Calculated properties

Compound  Space group  Theory  Compression modulus [GPa]  expt.
rhombohedral Ba<sub>3</sub>Y<sub>4</sub>O<sub>9</sub>  R3, No. 146  DFT-r2SCAN  112  -
hexagonal HfZrO<sub>2</sub>  P-6, No. 174  DFT-r2SCAN  220  -
cubic RbSrPd<sub>4</sub>  F-43m, No. 216  DFT-r2SCAN  80  -
NaCl-type LuN  -  DFT-r2SCAN  186  -
cubic Si<sub>53</sub>Se  F-43m, No. 216  DFT-r2SCAN  94  -
trigonal BP  P3m1, No. 156  DFT-r2SCAN  170  BP (zinc blende, F-43m): bulk modulus = 173 GPa (elastic measurements)
rhombohedral MgZnO<sub>2</sub>  R-3m, No. 166  DFT-r2SCAN  179  -
tetragonal TaO(AsO<sub>4</sub>)  P4/n, No. 85  DFT-r2SCAN  76  -